Calculated properties

Nb5Cr (Cmmm) | SevenNet-l3i5 (machine-learned potential) | Voigt–Reuss–Hill shear modulus 18.60 GPa | E_VRH 53.84 GPa | ν_VRH 0.448 | speed of sound (longitudinal, polycrystalline) 4.891 km/s | transverse sound velocity v_t of the polycrystalline aggregate 1.508 km/s | elastic-constant Debye temperature T_D 197.1 K
Ag3Ga (Pm-3m) | PET-OMat-S (machine-learned potential) | V/N 18 Å³ per atom
Ag2CdGeS2Se2 (Fmm2) | BEEF-vdW (remark: doubtful: the gap is so narrow that the bands may be crossed or inverted) | computed VBM–CBM gap 0.1 eV
GdYIr3Ga (R3m) | PET-OMat-S (machine-learned potential) | frequency of the lowest Γ-point optical mode (negative values denote imaginary frequencies) 54.47 cm^-1
L12 Ni3Pd (Pm-3m) | DFT-PBEsol | frequency of the lowest Γ-point optical mode (negative values denote imaginary frequencies) 171.6 cm^-1
Ca5Mg (P-6m2) | optB86b-vdW | density of states within about 0.2 eV of the Fermi energy 1.252 states/eV per atom
MgY2GeO6 (R-3) | HLE16 (remark: doubtful) | orientationally averaged effective hole mass (harmonic average) 1.356 m_e
Ba2CaS3 (P-3m1) | DFT-PBEsol | ΔE_f -2.1 eV atom⁻¹
Ca2HfTaSb4 (P2/m) | MACE-MPA-0 (machine-learned potential) | V/N 27 Å³ per atom
AuAgIn4 (P4/mmm) | MACE-MPA-0 (machine-learned potential) | V/N 25 Å³ per atom
Rb2PbCd2Se4 (C2/m) | DFT-HSE06 | V/N 32 Å³ per atom
La2TiNbGe2 (P-4m2), at the lattice parameters of Y2TiNbGe2 | HISS | computed VBM–CBM gap 0.0 eV
InGa2Al2N5 (R3m) | DFT-HSE06 | V/N 12 Å³ per atom
CdSiS3 (R-3) | HSE06+D3 | computed min. direct gap 2.643 eV
EuNi3 (R-3m) | DFT-r2SCAN | net magnetic moment μ 1.5 Bohr magnetons per atom
CsH (P63/mmc) | DFT-PBEsol | V/N 30 Å³ per atom; vs experimental value: CsH (Fm-3m): volume 32.40 Å³/atom (diffraction)
Ga5N3As2 (R3m), at 7.5 GPa | MACE-MPA-0 (machine-learned potential) (remark: doubtful: it relaxed to a cell whose proportions differ from the given one's by over 8%) | frequency of the lowest Γ-point optical mode (negative values denote imaginary frequencies) 14.05 cm^-1
K2SrSiO4 (I-42m) | DFT-r2SCAN | V/N 17 Å³ per atom
In3Ga2P2Sb3 (C2) | MACE-MPA-0 (machine-learned potential) | bulk elastic modulus 51 GPa
HfNb2Mo (Cmmm) | DFT-HSE06 | computed VBM–CBM gap 0.0 eV
γ-TiCu, shear strain of +3% between the [100] and [001] directions | DFT-r2SCAN | density of states within about 0.2 eV of the Fermi energy 0.575 states/eV per atom | ⟨v_F⟩ 3.876 10⁵ m/s | energy difference ΔE with respect to the unstrained lattice 3.586 meV atom⁻¹ | stress in shear 2.678 GPa
ZrTiZn4 (F-43m), +1.5% biaxial strain in the (001) plane | DFT-r2SCAN | density of states within about 0.2 eV of the Fermi energy 0.385 states/eV per atom | degree of spin polarisation around E_F 11.21 % | maximum spin magnetic moment on a single atom 1.516 Bohr magnetons | energy difference ΔE with respect to the unstrained lattice 4.868 meV atom⁻¹ | average of the two in-plane principal stresses (tension taken as positive) 3.231 GPa
Pd3Cu (P63/mmc) | DFT-PBEsol (remark: without LO-TO splitting) | highest-frequency Γ mode without LO–TO splitting 249 cm^-1
AlIn3O4F4 (P3m1) | DFT-PBEsol | direction-averaged optical dielectric constant 3.252 | polarization-averaged long-wavelength refractive index 1.804
PdPtGeSi (Pmc21), at the lattice parameters of CoPtGeSi | DFT-HSE06 | computed VBM–CBM gap 0.0 eV
TlTeO3F (P21/m) | DFT (LDA) | computed VBM–CBM gap 1.4 eV
ZrV5 (P2/m) | BEEF-vdW | V/N 15 Å³ per atom
Fr6O2IBr (P-6m2) | DFT-PBEsol | V/N 40 Å³ per atom
TiMoCu2Ge4 (P4mm) | DFT-PBEsol (remark: doubtful) | phonon-induced electrical resistivity parallel to the basal plane at 300 K 87.64 micro-ohm cm | c-axis resistivity due to electron-phonon scattering at 300 K 102.4 micro-ohm cm | λ_ep 0.337 | 300 K electron mean free path 4.775 nm
ScMnPt2 (I4/mmm) | RPA@PBEsol (remark: doubtful: it includes the strain energy of another functional's geometry) | ΔE_f -1.0 eV atom⁻¹
In4SiO8 (C2/m) | DFT-PBEsol | frequency of the lowest Γ-point optical mode (negative values denote imaginary frequencies) -237.6 cm^-1 | direction-averaged optical dielectric constant 4.520 | polarization-averaged long-wavelength refractive index 2.126
AuGeTe4 (C2/m), (010) biaxial strain, ε = -1.2% | MACE-MPA-0 (machine-learned potential) (remark: without LO-TO splitting) | highest-frequency Γ mode without LO–TO splitting 145 cm^-1